LAK predicts that In3Al3P5Sb [P3m1] (remark: doubtful: it includes the strain energy of another functional's geometry) has an E<sub>form</sub> of -0.45 eV atom⁻¹. MACE-MPA-0+D3(BJ) (machine-learned potential) predicts that ferruccite (sodium borofluoride) has an average volume per atom of 12.1 A^3/atom. Measurements on NaBF4 (Cmcm) find a volume of 12.11 Å³/atom (diffraction).